Computed values

Sn6AuCu3 (R-3m), -2% uniaxial strain along [0001] by r2SCAN -> a-axis length 4.433 angstrom, cell parameter along the c axis 37.68 angstrom, ρ_calc 8.545 g cm⁻³, average nearest-neighbor distance 2.707 angstrom, shortest Au–neighbor distance in the first coordination shell 2.614 angstrom, distance from gold to the furthest atom in its first coordination sphere 2.892 angstrom
Mo4Se3Te5 (Cm) by r2SCAN+rVV10 -> a-axis length 28.45 angstrom, b lattice parameter 3.455 angstrom, cell parameter along the c axis 5.980 angstrom, ρ_calc 7.257 g cm⁻³, average nearest-neighbor distance 2.612 angstrom, ∠(a, c) of the conventional cell 101.5 deg
CSe2 (P4_2/mnm), at 4.5 GPa by r2SCAN+rVV10 -> a-axis length 4.932 angstrom, cell parameter along the c axis 5.547 angstrom, ρ_calc 4.183 g cm⁻³, average nearest-neighbor distance 1.683 angstrom, shortest Se–neighbor distance in the first coordination shell 1.683 angstrom, distance from selenium to the furthest atom in its first coordination sphere 1.683 angstrom
Ti3TaC3 (Cmcm), -1.6% biaxial strain in the (010) plane by r2SCAN -> a-axis length 8.572 angstrom, b lattice parameter 8.719 angstrom, cell parameter along the c axis 4.258 angstrom, ρ_calc 7.527 g cm⁻³, average nearest-neighbor distance 2.103 angstrom, shortest Ta–neighbor distance in the first coordination shell 2.141 angstrom
GaInAl4P4As2 (Cm), +3% uniaxial strain along [001] by r2SCAN -> a-axis length 20.65 angstrom, b lattice parameter 3.929 angstrom, cell parameter along the c axis 7.074 angstrom, ρ_calc 3.502 g cm⁻³, average nearest-neighbor distance 2.401 angstrom, shortest Al–neighbor distance in the first coordination shell 2.355 angstrom
CdLi4N2 (C2/m), -2.4% biaxial strain in the (0001) plane by r2SCAN -> a-axis length 6.078 angstrom, b lattice parameter 3.508 angstrom, cell parameter along the c axis 7.184 angstrom, ρ_calc 3.800 g cm⁻³, average nearest-neighbor distance 2.045 angstrom, shortest Li–neighbor distance in the first coordination shell 2.036 angstrom
CsPbBr3 (P4/mbm), -2% uniaxial strain along [001] by HSE06 -> a-axis length 8.324 angstrom, cell parameter along the c axis 5.913 angstrom, ρ_calc 4.700 g cm⁻³, average nearest-neighbor distance 3.137 angstrom, shortest Cs–neighbor distance in the first coordination shell 3.743 angstrom, distance from cesium to the furthest atom in its first coordination sphere 4.162 angstrom; vs experimental value: unstrained CsPbBr3 (orthorhombic, Pnma): density 4.87 g/cm³ (300 K)
Ge3Si6C (R3m), +1% biaxial strain in the (0001) plane by r2SCAN -> a-axis length 3.798 angstrom, cell parameter along the c axis 46.06 angstrom, ρ_calc 3.449 g cm⁻³, average nearest-neighbor distance 2.250 angstrom, shortest Si–neighbor distance in the first coordination shell 1.909 angstrom, distance from silicon to the furthest atom in its first coordination sphere 2.391 angstrom
C11H17NO3 (P1) by r2SCAN+D3(BJ) -> a-axis length 5.795 angstrom, b lattice parameter 6.416 angstrom, cell parameter along the c axis 8.274 angstrom, ρ_calc 1.308 g cm⁻³, average nearest-neighbor distance 1.155 angstrom
CH3GeNO (Pnma) by r2SCAN+D3(BJ) -> a-axis length 7.858 angstrom, b lattice parameter 6.474 angstrom, cell parameter along the c axis 6.885 angstrom, ρ_calc 2.231 g cm⁻³, average nearest-neighbor distance 1.371 angstrom; vs experimental value: a = 8.01, b = 6.67, c = 6.97 Å (single crystal, 178 K, single-crystal X-ray diffraction, on the paper's own axes)
C22F14 (C2/m), at 8 GPa by HSE06+D3 -> a-axis length 8.362 angstrom, b lattice parameter 7.208 angstrom, cell parameter along the c axis 12.23 angstrom, ρ_calc 2.483 g cm⁻³, average nearest-neighbor distance 1.317 angstrom, shortest C–neighbor distance in the first coordination shell 1.199 angstrom; vs experimental value: C22F14 (C2/m): a = 8.956, b = 7.671, c = 13.26 Å (X-ray diffraction, on the paper's own axes)
BiCu2Ba2As (P-6m2) by r2SCAN -> a-axis length 9.060 angstrom, cell parameter along the c axis 9.448 angstrom, ρ_calc 6.781 g cm⁻³, average nearest-neighbor distance 2.840 angstrom, shortest Cu–neighbor distance in the first coordination shell 2.430 angstrom, distance from copper to the furthest atom in its first coordination sphere 2.770 angstrom
CuAg4Ba2Ge3 (P-4m2), +0.5% biaxial strain in the (001) plane by r2SCAN -> a-axis length 4.646 angstrom, cell parameter along the c axis 10.55 angstrom, ρ_calc 7.197 g cm⁻³, average nearest-neighbor distance 2.824 angstrom, shortest Ge–neighbor distance in the first coordination shell 2.630 angstrom, distance from germanium to the furthest atom in its first coordination sphere 2.695 angstrom
F (Cmce) by r2SCAN+D3(BJ) (remark: doubtful) -> a-axis length 4.907 angstrom, b lattice parameter 3.250 angstrom, cell parameter along the c axis 6.438 angstrom, average nearest-neighbor distance 1.416 angstrom
Sn2MgSb2 (Cmc2_1) by PBEsol -> a-axis length 4.689 angstrom, b lattice parameter 17.35 angstrom, cell parameter along the c axis 6.751 angstrom, ρ_calc 6.110 g cm⁻³, average nearest-neighbor distance 2.983 angstrom
TaRu (P4/mmm) by r2SCAN -> a-axis length 3.053 angstrom, cell parameter along the c axis 3.385 angstrom, ρ_calc 14.84 g cm⁻³, average nearest-neighbor distance 2.743 angstrom; vs experimental value: a = 3.053, c = 3.389 Å (diffraction), density 14.83 g/cm³ (L1_0)